DFT results

Q: What does r2SCAN meta-GGA give for Ti3TaAl2N2 (space group P-3m1)?
A: The cell volume per atom is 13.2 Å³ per atom.

Task: estimate the r2SCAN meta-GGA result for RhAsS (space group Pmn2_1).
Answer: cell volume per atom 16.8 Å³ per atom

Task: estimate the SevenNet-l3i5+D3(BJ) (machine-learned potential) result for K3TeO3F3 (space group R3) (+1.5% (0001) biaxial strain).
Answer: cell volume per atom 17.6 Å³ per atom

Q: What does DFT (PBEsol) give for Fe4IrAl5 (space group P4/mmm) (+1.6% (001) biaxial strain)?
A: The cell volume per atom is 12.1 Å³ per atom.

Task: estimate the SevenNet-l3i5 (machine-learned potential) result for Ruddlesden–Popper Ba3Zr2O7.
Answer: cell volume per atom 16.7 Å³ per atom

Task: estimate the HSE06 hybrid DFT result for Ca2Ta2O7 (space group Fd-3m).
Answer: cell volume per atom 12.9 Å³ per atom
Experiment gives it a volume of 12.67 Å³/atom (diffraction).

Q: What does PET-OMAD-S (machine-learned potential) give for Cd5S4Se (space group R3m) (-1% (0001) biaxial strain)?
A: The cell volume per atom is 25.1 Å³ per atom.

Q: What does BLYP give for CsHgTlCl6 (space group P312)?
A: The cell volume per atom is 39.3 Å³ per atom.

Q: What does MACE-MPA-0 (machine-learned potential) give for AlZnSbO (space group P4/nmm)?
A: The cell volume per atom is 17.3 Å³ per atom.

Q: What does r2SCAN meta-GGA give for IrPt (space group R-3m)?
A: The cell volume per atom is 14.8 Å³ per atom.

Q: What does DFT-LDA give for AgMnTe2 (space group R3m) (remark: not the ground state; doubtful)?
A: The cell volume per atom is 22.4 Å³ per atom.

Q: What does r2SCAN meta-GGA give for Rb2CsRuF6 (space group Fm-3m)?
A: The cell volume per atom is 21.1 Å³ per atom.